Computed values

At the r2SCANh level, Zr₂₂TaNbO₂₄N₁₆ (space group Pm, No. 6) shows a calculated band gap of 1.2 eV. At the r2SCAN+rVV10 level, Mg₃Zn₁₂AlOF₃₁ (space group P1, No. 1) shows a net magnetic moment of 0.0 μB per atom. At the DFT-LDA level, CaHf7C4N4 (space group R3m) shows a bulk modulus of 254 GPa. At the r2SCAN+rVV10 level, BaSr₂CuSbTe₂ (space group P6₃/mmc, No. 194) shows a net magnetic moment of 0.0 μB per atom. According to r2SCAN+rVV10, Ag2Pd7F18 (space group P21/c) has a density of 6.35 g/cm³, an energy above competing phases of 29 meV/atom and a cohesive energy of 3.38 eV/atom. According to rev-vdW-DF2, alpha-lanthanum disulphide (space group P2₁/c, No. 14) has a density of 4.93 g/cm³. Experimentally, LaS2 (phase not stated) has a density of 4.83 g/cm³ (293 K). According to r2SCAN meta-GGA, RhSnF₇ (space group Pnna, No. 52) has a bulk modulus of 50 GPa. According to r2SCAN+rVV10, AlAsO₄ (aluminum orthoarsenate) (space group I4₁md, No. 109) has a volume of 9 Å³ per atom. In experiments on AlAsO4 (P3121), the volume is 13.61 Å³/atom (173 K, diffraction). According to r2SCAN, with faces that a learned potential relaxed and DFT didn't, TiIrGe (space group F4̄3m, No. 216) has a formation energy of a 5 nm particle, from slabs that a learned potential relaxed and DFT didn't of -0.496 eV per atom. According to r2SCAN meta-GGA, ZrSiAs (space group P4/nmm) has a net magnetic moment of 0.0 μB per atom. At the r2SCAN meta-GGA level, V₂Ru (space group I4/mmm, No. 139) shows a bulk modulus of 253 GPa. At the r2SCAN meta-GGA level, CuAl₂VN₄ (space group Pmn2₁, No. 31) shows a calculated band gap of 1.1 eV.